First-principles data

| Crystal | Symmetry | Case | experimental value | Functional | Remark | Result |
|---|---|---|---|---|---|---|
| In₂STe₂ | Imm2 | - | - | LDA | - | calculated smallest direct gap 0.881 eV |
| VSe₂ (vanadium diselenide) | R3m | at p = 3 GPa | - | HSE06+D3(BJ) | - | largest spin moment on one atom 1.129 μB |
| CrC₂ | P6/mmm | - | - | r²SCAN | not the ground state | formation energy 0.89 eV/atom |
| RuLa₂Ca₂ | P4/mmm | - | - | PET-OMat-S (machine-learned potential) | - | formation energy -0.12 eV/atom |
| Al₂GaN₃ | Imm2 | ε = +1.5% along [001], all other strain components zero | Al2GaN3 (alloy, P63mc): band gap 4.87 eV (film, optical transmittance and reflectance) | HSE06 | - | calculated band gap 4.45 eV |
| CsRb3Se2 | P-4m2 | - | - | GGA-PBEsol | - | static dielectric constant 6.4 |
| Bi₂Sr₂RbCs | P4mm | - | - | r²SCAN | - | volume 49.4 Å³/atom |
| Cd₃BeTeS₃ | R3m | using the BeHg₃TeS₃ cell parameters | - | HSE06 | - | calculated smallest direct gap 2.004 eV |